Calculated properties

Calculations on Sn5STe4 (space group R-3m) (at 8 GPa) with GGA-PBEsol yield a volume per atom of 26.0 Å³/atom.
With r²SCAN, we obtain for rhombohedral Al4ZrTi2O12 (space group No. 148) (-3% uniaxial strain along [11-20]) (remark: doubtful) an electron effective mass of 2.58 m0.
Calculations on tetragonal CoRh4Ni2Cu (space group No. 99) with PET-OMat-S (machine-learned potential) yield an E_f of 0.07 eV per atom.
With TPSS, we obtain for orthorhombic SrTaNO2 (space group No. 26) an electron effective mass of 0.51 m0.
With rev-vdW-DF2, we obtain for tetragonal osmium tetroxide (space group No. 121) (at 1 GPa) a volume per atom of 15.0 Å³/atom. As measured, OsO4 (C2) at ambient pressure has a volume of 16.43 Å³/atom (diffraction).
With SevenNet-l3i5 (machine-learned potential), we obtain for La5P4Sb (space group R-3m) a shear modulus (VRH average) of 34.39 GPa, a Hill-averaged Young's modulus of 88.76 GPa, a c11 of 111.0 GPa, a c12 of 43.37 GPa, a c13 of 55.12 GPa and a c33 of 106.3 GPa.
Calculations on orthorhombic W5Co (space group No. 65) with HSE yield a magnetization M of 0.42 μ_B/atom.
With r²SCAN, we obtain for tetragonal niobium tetratelluride (space group No. 124) (+1.5% biaxial strain in the (100) plane, other dimensions held) an average nearest-neighbor distance ⟨dNN⟩ of 2.909 Å, a minimum distance from Te to its nearest neighbors of 2.905 Å and a longest Te bond length in the first coordination shell of 3.016 Å.
With GGA-PBEsol, we obtain for monoclinic ordered In0.5GaAl0.5PN (space group No. 3) (-2% uniaxial strain along [010]) a near-Fermi-level density of states (DOS, window half-width ≈ 0.2 eV) of 0.064 states/eV per atom, an energy relative to the unstrained structure of 1.745 meV per atom and an applied uniaxial stress (σ > 0 for tension) of -1.659 GPa.
Calculations on triclinic C7H3ClN2O2 (space group No. 2) with GW (G0W0@HSE06) yield a theoretical lowest direct band-gap energy E_dir of 6.144 eV.
Calculations on monoclinic PbHf2ZrO7 (space group No. 11) with GGA-PBEsol yield an electron effective mass of 0.85 m0.
With DFT-LDA, we obtain for tetragonal thiourea (space group No. 113) an orientationally averaged effective hole mass (harmonic average) of 1.938 m0.
Calculations on orthorhombic Y2CuGe6 (space group No. 38) (+1% uniaxial strain along [010]) with GGA-PBEsol yield a volume per atom of 19.0 Å³/atom.
Calculations on tetragonal RbCl2 (space group No. 139) with r2SCAN+D3(BJ) yield a volume per atom of 33.7 Å³/atom.
With DFT-LDA, we obtain for orthorhombic Fe2Pt7 (space group No. 69) a magnetization M of 0.86 μ_B/atom.
With PET-OMat-S+D3(BJ) (machine-learned potential), we obtain for Ga5N2P2As (space group C2221) a bulk modulus B of 101 GPa.